First-principles data

Q: What does PET-OMat-S+D3(BJ) (machine-learned potential) give for SrCu2Se2 (P-3m1)?
A: The E<sub>form</sub> is -0.82 eV/atom.

Q: What does vdW-DF2 give for HfPtSe<sub>3</sub>Te (Cm, no. 8) (remark: doubtful: it includes the strain energy of another functional's geometry)?
A: The E<sub>form</sub> is -0.64 eV/atom.

Q: What does SevenNet-l3i5 (machine-learned potential) give for ZrMoSi (Pnma, no. 62)?
A: The E<sub>form</sub> is -0.74 eV/atom.

Q: What does SevenNet-l3i5 (machine-learned potential) give for LiBa2CuP2 (P-6m2)?
A: The E<sub>form</sub> is -0.83 eV/atom.

Task: estimate the r²SCAN result for Sr<sub>3</sub>SnGe<sub>2</sub>F<sub>18</sub> (R32, no. 155).
Answer: E<sub>form</sub> -3.32 eV/atom

Task: estimate the WC result for ordered BaLaSb<sub>0.75</sub>As<sub>0.25</sub> (Amm2, no. 38) (remark: doubtful: it includes the strain energy of another functional's geometry).
Answer: E<sub>form</sub> -0.90 eV/atom

Q: What does vdW-DF3-opt2 give for WB<sub>2</sub> (R-3m, no. 166) (remark: doubtful: it includes the strain energy of another functional's geometry)?
A: The E<sub>form</sub> is -0.34 eV/atom.

Q: What does TM give for ZnTeMoO<sub>6</sub> (P2<sub>1</sub>2<sub>1</sub>2, no. 18) (remark: doubtful: it includes the strain energy of another functional's geometry)?
A: The E<sub>form</sub> is -1.60 eV/atom.

Q: What does r²SCAN give for CoPtCu<sub>2</sub> (I-4m2, no. 119) (remark: doubtful: the run may have ended in a false, metastable or unconverged electronic or spin state)?
A: The E<sub>form</sub> is -0.02 eV/atom.

Task: estimate the r2SCAN+D3(BJ) result for monoclinic Sr<sub>2</sub>SiO<sub>4</sub>.
Answer: E<sub>form</sub> -3.36 eV/atom
Measurements on Sr2SiO4 (P21/c) find a formation enthalpy of -2329 kJ/mol (monoclinic).

Task: estimate the SevenNet-0 (machine-learned potential) result for Ti2CuNiAl10 (Pm).
Answer: E<sub>form</sub> -0.11 eV/atom

Task: estimate the PBEsol result for Ba2CdAs2 (Ibam).
Answer: E<sub>form</sub> -0.90 eV/atom

Q: What does rVV10 give for ordered Sn<sub>0.25</sub>Ge<sub>0.75</sub>Se<sub>2</sub> (C2, no. 5) (remark: doubtful: it includes the strain energy of another functional's geometry)?
A: The E<sub>form</sub> is -0.19 eV/atom.

Task: estimate the LAK result for high-temperature hexagonal BaAl<sub>2</sub>O<sub>4</sub> (remark: doubtful: it includes the strain energy of another functional's geometry).
Answer: E<sub>form</sub> -3.40 eV/atom
When BaAl2O4 (P63) is measured, the formation enthalpy is -2324 kJ/mol (298 K, Kubaschewski's thermochemical tables).

Task: estimate the PET-OMAD-S (machine-learned potential) result for Pd<sub>6</sub>Au<sub>5</sub>Zn (Immm, no. 71).
Answer: E<sub>form</sub> -0.18 eV/atom

Task: estimate the r²SCAN result for ordered Hg<sub>0.75</sub>Cd<sub>0.25</sub>Se<sub>0.375</sub>S<sub>0.125</sub>Te<sub>0.5</sub> (Pm, no. 6).
Answer: E<sub>form</sub> -0.31 eV/atom